First-principles data

According to PBE+D3, the (010) surface of chalcostibite CuSbS2 (Pnma) (9.6 Å film) has a valence band maximum below the vacuum level of 5.0 eV. When CuSbS2 (Pnma) is measured, the ionisation energy is 4.98 eV (surface cleaned in vacuo, no thermal treatment, Sb- and S-rich surface, XPS).
At the LDA level, the (110) surface plane of orthorhombic GaInAlPSb2 (C222_1) (17.2 Å thick film) shows a valence band maximum below the vacuum level of 4.6 eV.
At the LDA level, the (0001) surface of α-quartz GeO2 (P3121) (7.6 Å film) shows a valence band maximum below the vacuum level of 8.5 eV.
According to LDA, the (111) surface plane of vacancy-ordered double perovskite rubidium hexachlorotitanate (Fm-3m) (5.9 Å thick film) has a valence band maximum below the vacuum level of 7.0 eV.
At the r²SCAN level, the (11-20) surface plane of rhombohedral Al2In3AsSb4 (R3m) (8.9 Å thick film) shows a valence band maximum below the vacuum level of 5.0 eV.
At the GGA-PBE level, a (10-10)-oriented film of ZnTe (zinc telluride) (thickness ~7 Å, Se replacing the outermost Te atoms) shows a valence band maximum below the vacuum level of 5.7 eV.
According to GGA-PBE, the (100) surface plane of orthorhombic In3PAsSb (Imm2) (4.4 Å thick film) has a valence band maximum below the vacuum level of 4.8 eV.
According to HSE06@PBE, the (11-20) surface plane of trigonal In3P2As (P3m1) (4.2 Å thick film) has a valence band maximum below the vacuum level of 5.6 eV.
According to GGA-PBE, the (11-20) surface plane of trigonal HgCd2S2Se (P3m1) (6.4 Å thick film) has a valence band maximum below the vacuum level of 5.7 eV.
According to GGA-PBE, the (11-20) surface plane of rhombohedral LaNaOSe (R3m) (8.0 Å thick film) has a valence band maximum below the vacuum level of 4.6 eV.
At the GGA-PBE level, the (11-20) surface plane of w-boron nitride (12.8 Å thick film) shows a valence band maximum below the vacuum level of 6.7 eV.
At the HSE06@PBE level, a sheet of beta-GaS (P63/mmc) (2 layers) shows a valence band maximum below the vacuum level of 6.5 eV. Experimentally, GaS (P63/mmc) has an ionisation energy of 6.5 eV (ultraviolet photoemission in ultrahigh vacuum).
At the HSE06@PBE level, a sheet of InGaTe2 (P63mc) (2 layers) (remark: doubtful) shows a valence band maximum below the vacuum level of 5.2 eV.
According to GGA-PBE, the (11-20) surface plane of trigonal AlGaScN3 (P3m1) (6.1 Å thick film) has a valence band maximum below the vacuum level of 4.3 eV.
According to HSE06@PBE, the (11-20) surface plane of trigonal Cd3S2Se (P3m1) (4.3 Å thick film) has a valence band maximum below the vacuum level of 6.6 eV.
At the GGA-PBEsol level, the (001) surface of InSe (Pnnm) (6.2 Å film) shows a valence band maximum below the vacuum level of 5.3 eV.